Computed values

anatase-type tin dioxide by PBEsol on HSE06 bands + spin-orbit coupling -> isotropically averaged electron mobility μ_e at room temperature 310.1 cm2/V·s, electron mobility in the ab plane at room temperature 281.5 cm2/V·s, electron mobility along the c axis at room temperature 367.4 cm2/V·s [lab value: SnO2 (P42/mnm): electron mobility = 250 cm²/(V s) (bulk, approximate value), electron mobility = 240 cm²/(V s) (single crystal, 295 K, Hall mobility, Hall effect); SnO2 (rutile, P42/mnm): electron mobility = 240 cm²/(V s) (highest reported, undoped)]
orthorhombic silicon disulfide by PBEsol on HSE06 bands + spin-orbit coupling -> isotropically averaged electron mobility μ_e at room temperature 68.72 cm2/V·s, electron mobility μ_e in the loading direction at room temperature 82.62 cm2/V·s, mean electron mobility transverse to the applied stress at room temperature 61.77 cm2/V·s, hole mobility at room temperature averaged over x, y and z 26.05 cm2/V·s, hole mobility parallel to the applied stress at room temperature 35.07 cm2/V·s, mean hole mobility transverse to the applied stress at room temperature 21.55 cm2/V·s
trigonal Mg1 Se2 Zn1 (P3m1, trigonal) by PBEsol on HSE06 bands + spin-orbit coupling -> isotropically averaged electron mobility μ_e at room temperature 458.4 cm2/V·s, electron mobility in the ab plane at room temperature 481.3 cm2/V·s, electron mobility along the c axis at room temperature 412.5 cm2/V·s, hole mobility at room temperature averaged over x, y and z 34.18 cm2/V·s, μ_h in the basal plane at room temperature 41.83 cm2/V·s, hole mobility along the c axis at room temperature 18.87 cm2/V·s
trigonal Al2 Ga1 N3 (P-3m1, trigonal) by PBEsol on HSE06 bands + spin-orbit coupling -> isotropically averaged electron mobility μ_e at room temperature 502.4 cm2/V·s, electron mobility in the ab plane at room temperature 485.4 cm2/V·s, electron mobility along the c axis at room temperature 536.3 cm2/V·s